As measured, LaP (Fm-3m) has a volume of 27.18 Å³/atom (diffraction). Calculations on rock-salt LaP (Fm-3m) with DFT-PBE yield a mean atomic volume of 27.9 Å³/atom.
With DFT-PBEsol, we obtain for trigonal ZnSiN2 (zinc silicon nitride) (P3m1) (at 1.5 GPa) a mean atomic volume of 10.4 Å³/atom.
Calculations on hexagonal TiNbCo6 (P-6m2) with DFT-PBEsol yield a mean atomic volume of 11.3 Å³/atom.
In the lab, VZn3 (Pm-3m) at ambient pressure shows a volume of 14.24 Å³/atom (diffraction). With PET-OMAD-S (machine-learned potential), we obtain for VZn3 (Pm-3m) (at 8 GPa) a mean atomic volume of 12.6 Å³/atom.
Calculations on 211 MAX phase Ti2AlC with DFT-PBE yield a mean atomic volume of 14.0 Å³/atom.
Experimentally, Rb (Im-3m) has a volume of 88.14 Å³/atom (77 K, diffraction). Calculations on cubic Rb (rubidium) (Im-3m) with DFT-PBEsol yield a mean atomic volume of 86.2 Å³/atom.
As measured, ZnS (F-43m) at ambient pressure has a volume of 19.84 Å³/atom (diffraction). Calculations on zincblende zinc sulfide (F-43m) (at 9 GPa) with Stillinger-Weber (force field) yield a mean atomic volume of 18.5 Å³/atom.
Experiment gives Mg (P63/mmc) a volume of 23.79 Å³/atom (diffraction). Calculations on hcp Mg (P63/mmc) with DFT-PBE yield a mean atomic volume of 22.8 Å³/atom.